Computed values

- Nb3WCN3 [P3m1]: r2SCAN+D3(BJ)-ATM formation energy per atom -1.04 eV atom⁻¹
- NiAgAl3 [R3m], neutral Ni_Al (next to 3 Ni), supercell of 35 atoms: HISS electronic density of states near the Fermi level (within about 0.4 eV) 0.334 states/eV per atom
- TiAgZn6 [P4/mmm]: LDA electronic density of states near the Fermi level (within about 0.4 eV) 0.369 states/eV per atom
- (110) Cd2SeTe surface [Pmn21], 8.0 Å thick layer: TPSS IP 5.44 eV
- (11-20) PtAgBi2 surface [P-3m1], 8.9 Å thick layer: PBEsol electronic density of states near the Fermi level (within about 0.2 eV) 0.525 states/eV per atom
- Cs2Ag2TiS4 [P42/mcm], Sb_Ti, 1/4 substitution: r2SCAN a 6.120 angstrom, length of lattice vector c 13.80 angstrom, average of the 4 shortest interatomic distances from the doping site 2.497 angstrom, relative variation of the volume per atom 2.083 %
- NiWO4 [P2/c], In substituting for Ni, 1 in 4: AM05 (remark: not the ground state) net spin magnetization integrated over the cell 5 μB, largest local spin magnetic moment μ_spin 1.378 μB
- (100) LaCoNiP2 surface [I-4m2], 7.6 Å thick layer: r2SCAN avg. NN distance rNN 2.360 angstrom, distance between the top and bottom atomic planes of the slab 5.978 angstrom, min. internuclear distance 2.135 angstrom
- Cs2TeO2F4 [C2/m], N substituting for O, 1 in 8: r2SCAN a 11.00 angstrom, lattice parameter b 6.307 angstrom, length of lattice vector c 5.071 angstrom, mean distance between the dopant and the closest atom 1.927 angstrom, relative variation of the volume per atom 0.823 %
- Y9In3O2 [P-3m1], Pb_In (site 1 of 2), 1/6 substitution: r2SCAN+SOC (remark: doubtful: it includes the strain energy of another functional's geometry) substitution energy E_sub 0.18 eV
- ZnVO3 [Cmcm], (010) surface, 5.1 Å film: HSE06 largest local spin magnetic moment μ_spin 0.759 μB
- YSc2Hf3N6 [C2/m]: PBEsol volume 11.7 A^3/atom
- Hg3Zn2Te5 [F222], As_Te (site 2 of 3), 1/15 substitution: LDA substitution energy E_sub 0.85 eV
- Ca2LaFeO6 [R-3], neutral H_i, vs. pure elements, 40 atoms/cell: r2SCAN (remark: not the ground state) defect formation enthalpy ΔHf -0.80 eV
- WMoSi2 [P4mm], (110) surface, 13.4 Å film: r2SCAN avg. NN distance rNN 2.558 angstrom, distance between the top and bottom atomic planes of the slab 11.43 angstrom, min. internuclear distance 2.522 angstrom
- Y4Au6SiGe [Fmm2]: r2SCAN volume 21.1 A^3/atom
- Pt2CuAl3 [P-4m2], neutral V_Al (next to 5 Al, 1 Cu and 4 Pt), supercell of 24 atoms: r2SCAN+SOC electronic density of states near the Fermi level (within about 0.4 eV) 0.371 states/eV per atom
- Y5ZrSb6 [C2/m], neutral Zr-on-Y antisite (site 2 of 3), 36-atom cell: r2SCAN+D3(BJ)-ATM electronic density of states near the Fermi level (within about 0.4 eV) 0.320 states/eV per atom
- (101) Ba5CaMg4 surface [P4/mmm], 8.4 Å thick layer: PBEsol vacuum work function 2.63 eV
- CuMnBiSe3 [P21/m]: PBEsol+DMFT (remark: not the ground state) largest screened d-shell local moment in the paramagnetic phase 4.779 μB, largest equal-time local magnetic moment of any d shell 4.803 μB
- (110) SrB6 surface [Pm-3m], 11.8 Å thick layer: PBEsol computed energy gap 0.00 eV [measured: bulk SrB6 (cubic hexaboride, Pm-3m): band gap = 1.15 eV (single crystal, ARPES)]
- (110) SrRh2SiGe surface [P4/nmm], 6.3 Å thick layer: r2SCAN+SOC electronic density of states near the Fermi level (within about 0.2 eV) 0.590 states/eV per atom
- SnPtSe4, Al_Sn in a sheet, Al doping level: 25%: PBEsol computed largest spacing between adjacent energy levels near the Fermi level 0.735 eV, computed ε(lowest unoccupied) − ε(highest occupied) 0.000 eV
- Ir2Si [Pnma], Zn_Si, 1/8 substitution: PBEsol substitution energy E_sub 1.58 eV
- (001) VW surface [Imma], 4.3 Å thick layer: PBEsol vacuum work function 4.79 eV
- LaYSiO5 [Pc]: SevenNet-0 (machine-learned potential) bulk modulus B0 91 GPa
- ZrTi2Se6 [C2/m], 2D sheet, layer number N = 1: rVV10 cleaving energy 0.37 J/m^2
- InAl2Ga3PAs5 [Cm]: PET-OMat-S (machine-learned potential) volume 24.1 A^3/atom
- HfPd2Cu, (100) thin film, t_film ≈ 8 Å, surface ∥ parent {110}_tet, Li replacing the outermost Cu: PBEsol electronic density of states near the Fermi level (within about 0.2 eV) 0.801 states/eV per atom
- ScCoTiSi2 [C2/m]: PBEsol electronic density of states near the Fermi level (within about 0.4 eV) 0.652 states/eV per atom
- eta-AuSn4 [Ccce], (001) surface, 13.0 Å film: PBEsol (remark: doubtful) electronic density of states near the Fermi level (within about 0.2 eV) 0.474 states/eV per atom
- Hg2Zn3Se3Te2 [Cm], (010) surface, 8.5 Å film: HSE06 E_surf 0.20 J/m^2